Na3SnS3 (C2/m) by HSE06 -> calculated minimum direct band gap 3.12 eV
Cs4GeSi2Te6 (P1) by r2SCAN -> density 4.16 g/cc, cohesive energy 3.02 eV per atom
Cs4GeI3Br3 (R3c) by r²SCAN+rVV10 -> mean atomic volume 45.2 Å³ per atom
Sr2Hg2I (P6_3/mmc) by phonons alone in PBEsol, at 300 K -> electron MFP at 300 K 4.7 nm
K2NbSbO6 (I4/mmm) by r2SCAN -> mean atomic volume 12.6 Å³ per atom
RbPb2F5 (Immm) by HSE06 -> calculated minimum direct band gap 5.49 eV, calculated band-gap energy (incl. SOC) 4.83 eV, density 6.39 g/cc, decomposition energy (negative if stable) 47 meV atom⁻¹
rhombohedral K2Sn2O3 (R-3m) by r2SCAN -> decomposition energy (negative if stable) 5 meV atom⁻¹
PbBi2Po2 (P-3m1) by r²SCAN+rVV10 -> width of the energy window where the principal components of Re ε differ in sign 0.00 eV, CIELAB chroma C*_ab 1, CIE L* 92, colour coordinate a* -1, b* color value (+ yellow, − blue) 0.00, flat-surface absorptance averaged over the solar spectrum 27 %
TaNbSe2Cl2 (Pmn2_1) by r²SCAN, averaged at 300 K -> mean hole effective mass m_h* 0.72 m_0
Cd3SnTe (R3m) by r²SCAN+rVV10 -> formation energy from the elements -0.08 eV per atom
BiB3O6 (C2/c), spin polarisation off by r2SCAN -> formation energy from the elements -2.27 eV per atom
TaIBr2F6 (C2) by r²SCAN+D4 -> mean atomic volume 23.7 Å³ per atom
Cs2AgCuI4 (P-4m2) by r²SCAN+rVV10 -> mean atomic volume 37.9 Å³ per atom
ReO3-type ScF3 by r2SCAN -> optical dielectric constant 2.12, wavenumber of the softest optical phonon 134 cm^-1, maximum zone-center phonon frequency with LO-TO splitting 672 cm^-1, maximum principal refractive index n_max 1.46, maximum principal value of the scandium Born effective charge tensor 3.90 e
Li2GeO3 (Cmc2_1) by DD-r²SCANH with spin-orbit coupling -> calculated energy gap 7.75 eV; vs experiment: optical gap = 6.0 eV
URe2B2C (Immm) by time-dependent LDA -> TDDFT principal electron energy-loss peak position 30.6 eV
NaW2O6F (Imma) by r2SCAN -> net spin moment 0.00 Bohr magnetons per atom
Rh2InAl (Fm-3m) by r2SCAN -> density 9.67 g/cc, cohesive energy 4.97 eV per atom, DOS(E_F) 0.398 per eV per atom
BaAlSn (P-6m2) by r²SCAN+rVV10 -> formation energy from the elements -0.58 eV per atom
OsReO6 (P4/mmm) by r2SCAN -> formation energy from the elements -1.43 eV per atom
CrSiTe3 (R-3) by r²SCAN+rVV10, averaged at 300 K -> mean hole effective mass m_h* 0.60 m_0
VMoH3 (P4/nmm) by r2SCAN -> formation energy from the elements -0.14 eV per atom
Cu2FeGaTe4 (I-4) by r²SCAN+rVV10 -> formation energy from the elements -0.17 eV per atom
Cs2LiPS4 (Imm2) by DD-r²SCANH with spin-orbit coupling -> smallest vertical gap relative to the band gap E_g, both from DD-r2SCANH 0.00 eV